Crystal	Symmetry	Case	Theory	Result	lab value
enargite Cu3AsS4	-	-	GGA-PBE	lattice constant a 7.485 Å; lattice constant b 6.496 Å; lattice constant c 6.202 Å	a = 7.413, b = 6.44, c = 6.158 Å (diffraction, on the paper's own axes)
trigonal WSnS3Se	P3m1	Br_{Se} defect, substituted fraction x = 1/4	r²SCAN+D3(BJ)	lattice constant a 3.418 Å; lattice constant c 12.40 Å; mean distance from the doped site to its 3 nearest neighbours 2.638 Å; change in volume per atom 0.872 %	-
TiO2 (anatase)	-	-	GGA-PBE	lattice constant a 3.806 Å; lattice constant c 9.704 Å; density 3.773 g/cm³; mean distance to the nearest neighbour 1.949 Å; shortest distance between two atoms 1.949 Å	a = 3.78, c = 9.51 Å (anatase, 300 K), density 3.89 g/cm³ (anatase)
hexagonal MoNbN2	P-6m2	W_{Nb} defect, substituted fraction x = 1/8	r2SCAN meta-GGA	lattice constant a 2.908 Å; lattice constant c 11.39 Å; mean distance from the doped site to its 6 nearest neighbours 2.178 Å; change in volume per atom -0.444 %	-
rhombohedral SnAgTeSe	R3m	-	GGA-PBE	lattice constant a 4.201 Å; lattice constant c 20.31 Å; density 6.950 g/cm³; mean distance to the nearest neighbour 2.911 Å; shortest distance between two atoms 2.868 Å	-
ZrTa2C3	P-3m1	Ti substituting for Zr, 1 in 4	r2SCAN meta-GGA	lattice constant a 3.188 Å; lattice constant c 7.825 Å; mean distance from the doped site to its 6 nearest neighbours 2.260 Å; change in volume per atom -1.712 %	-
trigonal Al2GaInN4	P3m1	-	GGA-PBEsol	lattice constant a 3.223 Å; lattice constant c 10.57 Å	-
InGa2AlO6	R3	Si substituting for Ga (site 2 of 2), 1 in 8	GGA-PBE	lattice constant a 5.104 Å; lattice constant c 13.93 Å; mean distance from the doped site to its 6 nearest neighbours 1.838 Å; change in volume per atom 0.203 %	-